Simulation summary

r²SCAN run on GeS2 in I-42d finished: volume per atom = 24.2 Å³ per atom [lab value: volume 22.88 Å³/atom (diffraction)]
rMS-RPBEl run on TaMn2Ga in P4/mmm, no. 123, +1.2% biaxial strain parallel to (001) finished: volume per atom = 13.3 Å³ per atom
r2SCAN+D3(BJ) run on AgLaO2 in R-3m, no. 166 finished: volume per atom = 19.2 Å³ per atom
PET-OMat-S (machine-learned potential) run on Pb3CdSe4 in P4/mmm, no. 123, ordered, space group P4mm finished: volume per atom = 28.6 Å³ per atom
PET-MAD-S 1.6 (machine-learned potential) run on TaHfC2 in C2/m, no. 12 finished: volume per atom = 11.7 Å³ per atom
PET-OMAD-S (machine-learned potential) run on CsGaCdCl6 in P312, no. 149 finished: volume per atom = 31.2 Å³ per atom
Stillinger-Weber (force field) run on HgZnSeTe in Pmn21, no. 31, uniaxial strain ∥ [100]: +0.5% finished: volume per atom = 27.8 Å³ per atom
TM run on BaLa2Co in R-3m, no. 166 finished: volume per atom = 35.9 Å³ per atom
PBEsol run on NiTe5 in Cmmm, no. 65 finished: volume per atom = 28.1 Å³ per atom
SCAN+rVV10 run on CuAl6 in C2/m finished: volume per atom = 15.2 Å³ per atom
PBEsol run on TiWPd2Si2 in P21/m, no. 11 finished: volume per atom = 14.3 Å³ per atom
r²SCAN run on Y4SeTe2 in R-3m, no. 166 finished: volume per atom = 29.1 Å³ per atom
PET-OMat-S (machine-learned potential) run on Mg2MoO5 in Cmcm, no. 63 finished: volume per atom = 12.3 Å³ per atom
PBEsol run on β-brass (CuZn) in Pm-3m, no. 221 finished: volume per atom = 12.4 Å³ per atom [lab value: volume 12.77 Å³/atom (diffraction)]
MACE-MPA-0 (machine-learned potential) run on TiRh3 in Pm-3m, +3.6% biaxial strain in the (110) plane finished: volume per atom = 15.1 Å³ per atom [lab value: unstrained TiRh3 (Pm-3m): volume 13.96 Å³/atom (diffraction)]
LDA run on BeCP2 in I-42d, no. 122 finished: volume per atom = 18.0 Å³ per atom
PET-MAD-S 1.6 (machine-learned potential) run on In2Ga2P3As in Pm finished: volume per atom = 23.6 Å³ per atom
r²SCAN run on Nb5Ag2 in I4/mmm, no. 139, -2.4% biaxial strain parallel to (110) finished: volume per atom = 17.4 Å³ per atom
PET-OMat-S (machine-learned potential) run on CrFe2Pd in Fm-3m, no. 225 (remark: not the ground state) finished: volume per atom = 13.1 Å³ per atom
PBEsol run on YLuSc2O6 in P-3m1, no. 164 finished: volume per atom = 13.1 Å³ per atom
HSE06 run on CsKMoOF5 in Imm2, no. 44, -1% biaxial strain parallel to (010) finished: volume per atom = 20.5 Å³ per atom
rev-vdW-DF2 run on PbSnO3 in C2/m, no. 12, -1.5% biaxial strain parallel to (001) finished: volume per atom = 15.4 Å³ per atom [lab value: unstrained PbSnO3 (Fd-3m): volume 15.39 Å³/atom (diffraction)]
r²SCAN run on Ag3TeSe4 in Cmmm, -0.5% uniaxial strain along [001] finished: volume per atom = 22.0 Å³ per atom
LDA run on VNi7 in P-6m2 finished: volume per atom = 10.2 Å³ per atom
PET-OMat-S+D3(BJ) (machine-learned potential) run on ZnGa2SSe3 in P1, no. 1 finished: volume per atom = 23.0 Å³ per atom
rigid-ion Morse (force field) run on MgAl2ZrO6 in P-3m1, no. 164 finished: volume per atom = 10.6 Å³ per atom
HSE06 run on Nb3C4 in Immm, no. 71 finished: volume per atom = 10.2 Å³ per atom
r²SCAN run on Sr8RuPtO12 in R-3 finished: volume per atom = 14.9 Å³ per atom
PET-OMat-S+D3(BJ) (machine-learned potential) run on ordered Bi2S1.5Te1.5 in Cm, no. 8, -1.5% biaxial strain parallel to (0001) finished: volume per atom = 29.0 Å³ per atom
HSE06 run on ZnPd2In in Fm-3m, no. 225 finished: volume per atom = 15.9 Å³ per atom
MS1 run on Na2Zn2BiAs in P-4m2, no. 115 finished: volume per atom = 23.6 Å³ per atom
rev-vdW-DF2 run on PbGeS3 in P-31m finished: volume per atom = 24.2 Å³ per atom